r2SCAN+rVV10 gives B6As (space group R-3m) an atomic volume of 9.2 Å³/atom. r2SCAN+rVV10 predicts that Ba2BiRhN2 (space group Cmmm, No. 65) (non-spin-polarized) has a ΔHf of -0.60 eV/atom. optB86b-vdW gives PHI2 (space group P-1, No. 2) a magnetization M of 0.00 Bohr magnetons per atom. HSE06 predicts that monoclinic NO2 (space group P21/c) has a calculated bandgap of 4.27 eV. GGA-PBE gives KBa2GdS4 (space group I-42m, No. 121) an atomic volume of 29.1 Å³/atom. r2SCANh gives RbLuW2O8 (space group Pccm, No. 49) a calculated bandgap of 5.51 eV. r²SCAN predicts that Ra2Fe2OS2F2 (space group I4/mmm, No. 139) has a ΔHf of -2.27 eV/atom. r2SCAN+rVV10 predicts that MoHg2P2S2 (space group P3m1, No. 156) has an atomic volume of 21.0 Å³/atom. HSE06 gives NiO (space group Fm-3m) a calculated bandgap of 4.51 eV. In experiments on NiO (Fm-3m), the band gap is 3.6 eV. r²SCAN gives Th3Cu4Sn2 (space group P-3m1, No. 164) a bulk modulus B of 90 GPa. GGA-PBE predicts that famatinite Cu3SbS4 has a ΔHf of -0.23 eV/atom. Experiment gives Cu3SbS4 (I-42m) a formation enthalpy of -248 kJ/mol, or -0.321 eV/atom (powder, 298 K, EMF). r²SCAN gives LiAg (space group C2/m) a magnetization M of 0.00 Bohr magnetons per atom. GGA-PBEsol gives ThFe2B2 (space group I4/mmm, No. 139) a crystal density of 9.66 g/cc and a density of states at the Fermi level of 0.80 per eV per atom. r²SCAN predicts that PaTi2O2 (space group Cmmm, No. 65) has a bulk modulus B of 193 GPa. r2SCAN+rVV10 gives CrTiO4 (space group Cmmm) a density of states at the Fermi level of 0.11 per eV per atom. r²SCAN gives Pd3Al (space group Pm-3m, No. 221) an atomic volume of 14.5 Å³/atom. r²SCAN predicts that Rh3Te2 (space group Cmcm, No. 63) has a magnetization M of 0.00 Bohr magnetons per atom. r²SCAN predicts that Ba3Nb2Mo2O12 (space group P4/mmm) has a crystal density of 6.26 g/cc, a decomposition energy (negative if stable) of 51 meV/atom, a cohesive energy of 6.22 eV/atom and a density of states at the Fermi level of 0.34 per eV per atom. r²SCAN gives Cs2TlBiI6 (space group Fm-3m, No. 225) a ΔHf of -1.08 eV/atom. r2SCAN+rVV10 gives Be11C4N2 (space group Amm2, No. 38) a ΔHf of -0.52 eV/atom. GGA-PBEsol gives ThIn (space group I4/mmm, No. 139) a ΔHf of -0.32 eV/atom. HSE06 gives KNbO2 (space group P6_3/mmc, No. 194) a calculated minimum direct band gap of 2.30 eV and a crystal density of 5.44 g/cc. r2SCAN+U predicts that FeMoO3 (space group R3c, No. 161) has a calculated minimum direct band gap of 1.73 eV. r²SCAN predicts that CsLuS2 (space group R-3m, No. 166) has a crystal density of 5.55 g/cc and a cohesive energy of 4.81 eV/atom.